GeTe (germanium monotelluride), 2D form by DFT (r2SCAN) => IP 4.32 eV
CoCl2 (cobalt dichloride), 2D form, +4% uniaxial strain along a shortest lattice vector by WC => IP 6.26 eV
ordered MgSe0.25Te0.75 (No. 8) by DFT-PBEsol => mean atomic volume 31.7 Å^3/atom
ordered Sn0.5Ge0.5Se (No. 31), +1.6% biaxial strain in the (010) plane by rev-vdW-DF2 => m_e* 0.30 m₀
antifluorite dicalcium silicide by DFT-PBE => E_form -0.45 eV per atom [lab value: Ca2Si (Pnma): formation enthalpy -168 kJ/mol (powder, 298 K, Knudsen effusion mass spectrometry and microbalance)]
alpha-LiAlO2 (R-3m) by rigid-ion Morse (force field) => shear modulus (VRH average) 106.5 GPa, polycrystalline Young's modulus (Hill) 268.6 GPa, stiffness matrix element C11 425.2 GPa, stiffness matrix element C12 146.6 GPa, stiffness matrix element C13 81.37 GPa, stiffness matrix element C33 273.9 GPa
ordered Hf0.5Zr0.5O2 (No. 7), -1.5% biaxial strain in the (001) plane by hybrid DFT (HSE06) => computed bandgap energy 5.76 eV
ordered In0.25Ga0.75As0.5Sb0.5 (No. 156), +1.6% biaxial strain in the (0001) plane by PET-MAD-S 1.6 (machine-learned potential) (remark: without LO-TO splitting) => ω_max(Γ) 249 1/cm
AgCu2Sn (P-6m2) by DFT (r2SCAN) => mean atomic volume 17.8 Å^3/atom
Fe3Sb (Pm-3m) by SevenNet-l3i5 (machine-learned potential) (remark: without LO-TO splitting) => ω_max(Γ) 227 1/cm
HfSe2 (hafnium diselenide) (No. 194) by SCAN (remark: doubtful: it includes the strain energy of another functional's geometry) => energy relative to the 1T phase 192.4 meV/atom
delta-gallium(II) selenide, -1.2% biaxial strain in the (0001) plane by HSE06@PBE => computed smallest direct gap 1.871 eV [lab value: GaSe (P63mc): band gap 2.3 eV (film, 3 layers, 77 K, scanning tunnelling spectroscopy)]
Sc2InAl2N5 (R-3m), +2% uniaxial strain along [0001], other dimensions held by MACE-MPA-0 (machine-learned potential) => minimum optical phonon frequency ω_min at the Γ point (imaginary modes negative) 88.35 1/cm
ZrTaN2 (P-3m1) by MACE-MPA-0 (machine-learned potential) => bulk elastic modulus 295 GPa
BaMg2Bi2 (No. 164) by DFT (LDA) => computed smallest direct gap 0.542 eV
ZnO (zinc(II) oxide) (No. 136) by DFT-PBEsol (remark: without LO-TO splitting) => ω_max(Γ) 572 1/cm [lab value: ZnO (P63mc): highest zone-centre phonon 551.7 cm⁻¹ (single crystal, 10 K, inelastic neutron scattering)]